Calculated properties

strontium tin oxide [Imma], (001)-plane biaxial strain: +0.75%; PBE; cell volume per atom 14 Å^3/atom; vs experiment: unstrained SrSnO3 (Pnma): volume 13.07 Å³/atom (diffraction)
beta-gallium monoselenide [P6$_3$/mmc], under +1.12% shear between [1$\bar{1}$00] and [0001]; HSE06@PBE; calculated minimum vertical band gap 1.598 eV; vs experiment: unstrained GaSe (P63/mmc): smallest direct gap 1.97 eV (powder, diffuse reflectance)